| Crystal | Symmetry | Case | Theory | Remark | Result | experiment |
|---|---|---|---|---|---|---|
| Ba3Ti2SnO9 | P4/mmm | - | PBEsol | doubtful | hole mass (harmonic mean over directions) 1.134 m_e | - |
| Ce3Ga | Pm-3m | at 0.5 GPa | LDA | without LO-TO splitting | highest zone-center phonon frequency 147 cm⁻¹ | - |
| Li2TaNbO6 | R-3 | -1.5% biaxial strain in the (0001) plane | MACE-MPA-0 (machine-learned potential) | - | energy relative to the unstrained cell 3.986 meV/atom; mean in-plane stress, positive in tension -3.918 GPa | - |
| InSbSe2Te | - | sheet, on the lattice of BiSbSe2Te | PBEsol | - | calculated band gap 0.00 eV | - |
| MgCaO2 | P3m1 | - | PBEsol | - | volume 14.6 Å³ per atom | - |
| LuB6 (lutetium hexaboride) | Pm-3m | - | r2SCAN+rVV10 | - | Poisson's ratio (Hill average) 0.340 | - |
| γ-Nb4N3 | I4/mmm | +0.75% biaxial strain in the (110) plane | PW91 | - | density of states within about 0.2 eV of the Fermi level 0.416 states/eV per atom | - |
| Lu4Ti3O12 | R-3 | at 4 GPa | HSEsol | - | calculated band gap 4.18 eV | - |
| WNi | P4/mmm | +0.8% biaxial strain in the (001) plane | PBEsol | without LO-TO splitting | highest zone-center phonon frequency 219 cm⁻¹ | - |
| SnGe2Se2Te | Immm | - | MACE-MPA-0 (machine-learned potential) | - | lowest optical phonon at the zone centre (negative if imaginary) -93.61 cm⁻¹ | - |
| K2PdCl4 (potassium tetrachloropalladate) | P4/mmm | +0.75% biaxial strain in the (001) plane | rev-vdW-DF2 | - | energy relative to the unstrained cell 0.348 meV/atom; mean in-plane stress, positive in tension 0.256 GPa | - |
| HfTaC2 | R-3m | - | PBE | - | density 13.44 g/cm³; mean distance to the nearest neighbour 2.268 Å; lattice constant a 3.224 Å; lattice constant c 31.59 Å; mean distance from the Hf site to its 6 nearest neighbours 2.308 Å | Ta0.5Hf0.5C (alloy, rock salt, Fm-3m): density = 13.6 g/cm³ (X-ray diffraction) |
| Ge2As2Te5 | P-3m1 | +2.4% biaxial strain in the (0001) plane, other dimensions held | GLLB-SC | - | calculated band gap 0.55 eV | - |
| CeMg | Pm-3m | +2.4% uniaxial strain along [001] | MS2 | - | lowest optical phonon at the zone centre (negative if imaginary) 227.0 cm⁻¹ | - |
| InGa3Se3S | P3m1 | +0.8% biaxial strain in the (0001) plane | HSE06@PBE | - | calculated smallest direct gap 1.217 eV | - |
| YScGaN3 | I4mm | - | revPBE | - | formation energy -1.17 eV per atom | - |
| ZnMn3O7 | R-3 | +2% biaxial strain in the (0001) plane, other dimensions held | MACE-MPA-0 (machine-learned potential) | - | energy relative to the unstrained cell 10.56 meV/atom; mean in-plane stress, positive in tension 7.050 GPa | - |
| ScInN2 | P4/mmm | +2.4% uniaxial strain along [110] | PBEsol | - | energy relative to the unstrained cell 5.218 meV/atom; uniaxial stress, positive in tension 5.640 GPa | - |
| Ta2NbMo2C5 | I4/mmm | - | PBE | - | lattice constant a 3.133 Å; lattice constant c 22.27 Å; density 10.74 g/cm³; mean distance to the nearest neighbour 2.204 Å; shortest distance from Mo to its first shell of neighbours 2.215 Å; longest distance from Mo to its first shell of neighbours 2.242 Å | - |
| tetradymite-type Sb2SeTe2 | R-3m | +1.6% biaxial strain in the (0001) plane | HSE06 | - | calculated band gap 0.00 eV | unstrained Sb2SeTe2 (R-3m): band gap = 0.34 eV (296 K, optical transmission) |
| Hf3Zr2S10 | P-3m1 | +4.5% shear strain between [1-100] and [11-20] | PBE+D3(BJ) | - | mean distance to the nearest neighbour 2.529 Å; shortest distance from S to its first shell of neighbours 2.526 Å; longest distance from S to its first shell of neighbours 2.569 Å | - |
| WMo3Te8 | Pmm2 | - | rev-vdW-DF2 | doubtful: two programs disagree under rev-vdW-DF2 | hole mass (harmonic mean over directions) 1.363 m_e | - |
| BaSr2Zr3O9 | P4/mmm | - | r2SCAN+rVV10 | doubtful | hole mass (harmonic mean over directions) 1.303 m_e | - |
| NaPdPSe4 | I4/mcm | - | PBEsol | - | hole mass (harmonic mean over directions) 1.036 m_e | - |
| Nd2NiPtO6 | P2_1/c | - | PBE+U | - | lattice constant a 5.472 Å; lattice constant b 5.800 Å; lattice constant c 9.563 Å; β of the conventional cell 124.9 ° | - |
| Ni3Cd3S4 | Pm | - | r²SCAN | doubtful | density of states within about 0.2 eV of the Fermi level 0.228 states/eV per atom | - |
| Ca2NH (calcium nitride hydride) | P-3m1 | -3% uniaxial strain along [0001], other dimensions held | GW (G0W0@PBE) | - | calculated smallest direct gap 2.473 eV | - |
| CuGaSe2 (copper gallium selenide) | Pmn2_1 | +2% biaxial strain in the (100) plane | PET-MAD-S 1.6 (machine-learned potential) | - | volume 22.6 Å³ per atom | unstrained CuGaSe2 (I-42d): volume = 21.76 Å³/atom (293 K, diffraction) |
| PbZrS3 | P4mm | - | SCAN | doubtful | hole mass (harmonic mean over directions) 0.617 m_e | - |
| NbSTe | R3m | on the lattice of ReSTe | r2SCAN+D3(BJ) | - | mean distance to the nearest neighbour 2.548 Å; mean distance from the Nb site to its 3 nearest neighbours 2.424 Å | - |
| LiCrRu2 | Fm-3m | -0.5% biaxial strain in the (001) plane | PBE | without LO-TO splitting | highest zone-center phonon frequency 503 cm⁻¹ | - |
| Pt3PdGe2Si2 | Pm | - | PBE | - | volume 16.1 Å³ per atom | - |